{"formula": "La3Sc2Si3O9N3", "sg": "No. 167", "xc": "HSE06", "computed E_gap [eV]": 2.64}
{"formula": "Co8Al", "sg": "No. 139", "xc": "r²SCAN", "largest atomic magnetic moment [μB]": 1.84, "Js [T]": 1.61, "modulus of the electron spin polarization P(EF) [%]": 50, "energy gain of the FM state over the most stable alternative spin configuration [meV per magnetic atom]": 191}
{"formula": "K7LaIrTa7O24", "sg": "No. 1", "xc": "r2SCAN with spin-orbit coupling", "r2SCAN spin splitting at the valence band maximum [meV]": 8, "CB-edge spin splitting Δc from r2SCAN [meV]": 5, "r2SCAN VBM valley splitting [meV]": 8}
{"formula": "TaCoB", "sg": "No. 62", "case": "H interstitial", "xc": "r²SCAN", "single-atom hydrogen binding energy in the host [eV]": -0.46, "effective volume of one added hydrogen atom [Å³]": 1.9, "net cell magnetic moment change ΔM for one added H atom [μB]": -4.91}
{"formula": "CaAs2O6", "sg": "P-31m", "xc": "HSE06", "computed Eg (direct) [eV]": 6.16, "computed band gap in the presence of spin-orbit coupling [eV]": 5.85, "ρ [g/cm3]": 4.60, "energy above the lowest-energy combination of other phases [meV/atom]": -69}
{"formula": "ScIn2Se4", "sg": "No. 166", "xc": "vdW-DF-cx", "ρ [g/cm3]": 5.17, "energy above the lowest-energy combination of other phases [meV/atom]": 104, "density of states at the Fermi energy [per eV per atom]": 0.54}
{"formula": "Ge18AsN23", "sg": "No. 6", "xc": "HSE06", "net spin moment [μB/atom]": 0.00}
{"formula": "InBrCl2", "sg": "No. 136", "xc": "r2SCAN+rVV10, averaged at 300 K", "mean hole effective mass mh* [m0]": 1.64}
{"formula": "La4ZrN5", "sg": "No. 12", "xc": "r²SCAN", "cell volume per atom [Å³/atom]": 17.0}
{"formula": "NiIr (114) surface", "sg": "No. 62", "xc": "r²SCAN", "vacuum work function [eV]": 5.20}
{"formula": "RbHf2N3", "sg": "No. 164", "xc": "r²SCAN", "cell volume per atom [Å³/atom]": 14.4}
{"formula": "ZrTa2N (110) surface", "sg": "No. 129", "xc": "r²SCAN", "vacuum work function [eV]": 3.99}
{"formula": "Li16La7Co8InH64", "sg": "P-3m1", "xc": "r²SCAN", "cell volume per atom [Å³/atom]": 8.5}
{"formula": "Cd2In2Te5", "sg": "No. 5", "xc": "DD-r2SCANH with spin-orbit coupling", "computed E_gap [eV]": 1.48}
{"formula": "BaLaPdPt", "sg": "No. 59", "xc": "r2SCAN+rVV10", "ρ [g/cm3]": 8.85, "cohesive energy Ec [eV per atom]": 5.11, "density of states at the Fermi energy [per eV per atom]": 0.656}
{"formula": "GeSi3C4 (010) surface", "sg": "No. 31", "case": "against: water", "xc": "r2SCAN+rVV10", "ionisation energy I at the semilocal level [eV]": 5.69, "electron affinity (semilocal DFT) [eV]": 3.04}
{"formula": "Ta3C2N", "sg": "No. 71", "xc": "r²SCAN", "K0 [GPa]": 332}
{"formula": "Mn2Co3Ge", "sg": "No. 164", "xc": "r²SCAN", "shear modulus G [GPa]": 115, "Young's modulus [GPa]": 292}
{"formula": "MnGa14SiAs16", "sg": "No. 8", "xc": "r²SCAN", "cell volume per atom [Å³/atom]": 22.8}
{"formula": "Ca3PtO6", "sg": "No. 148", "xc": "r²SCAN", "ρ [g/cm3]": 4.93, "energy above the lowest-energy combination of other phases [meV/atom]": 63, "cohesive energy Ec [eV per atom]": 5.05, "density of states at the Fermi energy [per eV per atom]": 0.56}
{"formula": "monoclinic Cu6Sn5", "xc": "r2SCAN+rVV10", "shear modulus G [GPa]": 46, "Young's modulus [GPa]": 120, "experiment": "shear modulus = 32.68 GPa (293 K, from Young's modulus and Poisson's ratio measured in compression), Young's modulus = 85.56 GPa (293 K, static compression test)"}
{"formula": "Ba7SrPb6Ti2O24", "sg": "No. 8", "xc": "HSE06", "heat of formation [eV per atom]": -2.06}
{"formula": "Cs15LiPd8I16Cl32", "sg": "No. 5", "xc": "HSEsol", "net spin moment [μB/atom]": 0.00}
{"formula": "GdSnTaO6", "sg": "No. 33", "xc": "r²SCAN", "remark": "the magnetic order is undecided", "net spin moment [μB/atom]": 0.00}
{"formula": "Magnéli phase V4O7", "xc": "HSE06", "computed Eg (direct) [eV]": 2.16, "ρ [g/cm3]": 4.74, "energy above the lowest-energy combination of other phases [meV/atom]": 3, "experiment": "band gap = 0.15 eV"}
{"formula": "pyrophanite (MnTiO3)", "xc": "r2SCAN+U", "net spin moment [μB/atom]": 0.00}
{"formula": "TlPa3O8", "sg": "No. 194", "xc": "r2SCAN+rVV10", "cell volume per atom [Å³/atom]": 14.9}
{"formula": "Sc3Hf2Ni2Cu3Sn5", "sg": "No. 5", "xc": "r²SCAN", "net spin moment [μB/atom]": 0.00}
{"formula": "MgSO4", "sg": "C2/m", "xc": "r2SCAN+rVV10", "ρ [g/cm3]": 3.05, "energy above the lowest-energy combination of other phases [meV/atom]": 23, "cohesive energy Ec [eV per atom]": 4.87, "experiment": "MgSO4 (orthorhombic, Cmcm): density = 2.96 g/cm³; MgSO4 (phase not stated): cohesive energy = 2708.1 kJ/mol (enthalpy of atomisation at 298 K)"}
{"formula": "BaHg2S3", "sg": "No. 5", "xc": "r2SCAN+rVV10", "ρ [g/cm3]": 6.20, "energy above the lowest-energy combination of other phases [meV/atom]": 77, "cohesive energy Ec [eV per atom]": 3.10}
{"formula": "B2SeS", "sg": "No. 2", "xc": "HSE06", "computed E_gap [eV]": 3.53}
{"formula": "CsLiSn2", "sg": "No. 166", "xc": "r2SCAN+rVV10", "net spin moment [μB/atom]": 0.00}